| Compound | Space group | System | Theory | Result | lab value |
|---|---|---|---|---|---|
| molybdenum(V) sulfide | No. 1 | - | r2SCAN+rVV10 | ρ$_{calc}$ 4.20 g cm⁻³; energy above the lowest-energy combination of other phases 9 meV per atom; cohesive energy E$_c$ 4.75 eV/atom | - |
| Ag$_3$RuS$_8$ | No. 14 | - | optB86b-vdW | net spin moment 0.00 μ_B/atom | - |
| CsFeO2 | P21 | - | r2SCAN+U | E$_{form}$ -1.72 eV/atom | - |
| manganese monofluoride | No. 166 | - | HSE06 | net spin moment 0.00 μ_B/atom | - |
| MgGeO3 | P21/m | - | r2SCAN | volume per atom 12.0 Å3/atom | MgGeO3 (C2/c): volume 10.88 Å³/atom (293 K, diffraction) |
| Li$_5$Fe$_2$N$_4$ | No. 23 | - | r2SCAN | ρ$_{calc}$ 3.19 g cm⁻³; energy above the lowest-energy combination of other phases 38 meV per atom; cohesive energy E$_c$ 3.79 eV/atom | - |
| Ta$_2$Os$_3$IrAl$_2$ | No. 224 | - | r2SCAN | ρ$_{calc}$ 16.43 g cm⁻³; energy above the lowest-energy combination of other phases 81 meV per atom; cohesive energy E$_c$ 7.46 eV/atom; D(E$_F$) 0.24 per eV per atom | - |
| Ti$_8$MnCu$_7$ | No. 99 | double counting: fixed, bands: pbesol, kelvin: 600 | PBEsol+DMFT at 600 K with a fixed double counting | percentage of magnetic-ion-derived states at the poorer edge of the DMFT gap E$_g$, reported as 0 if E$_g$ is zero or set by a wide band 0.00 % | - |
| V$_2$Mn$_3$Ge | No. 65 | - | r2SCAN | volume per atom 13.9 Å3/atom | - |
| CuVF4 | P21/c | - | r2SCAN+U | volume per atom 13.8 Å3/atom | - |
| Na$_2$Os$_2$Sb$_5$ | No. 69 | nonmagnetic calculation | r2SCAN | volume per atom 25.7 Å3/atom | - |
| Mn$_4$SiO$_{10}$ | No. 113 | - | r2SCAN+U | largest altermagnetic band splitting 0.25 eV; average altermagnetic spin splitting 0.035 eV; energy by which the lowest altermagnetic ordering is favored over its best non-AM competitor 2.4 meV per magnetic atom | - |
| LiY | No. 12 | - | r2SCAN | E$_{form}$ 0.02 eV/atom | - |
| Tl4SnS3 | Cm | - | r2SCAN+rVV10 | shear modulus G 4.6 GPa; Young modulus 12.8 GPa | - |
| MgBeO$_2$ | No. 31 | - | r2SCAN | ρ$_{calc}$ 3.33 g cm⁻³; energy above the lowest-energy combination of other phases 52 meV per atom; cohesive energy E$_c$ 5.72 eV/atom | - |
| CuHgCl$_4$ | No. 14 | - | r2SCAN+rVV10 | E$_{form}$ -0.74 eV/atom | - |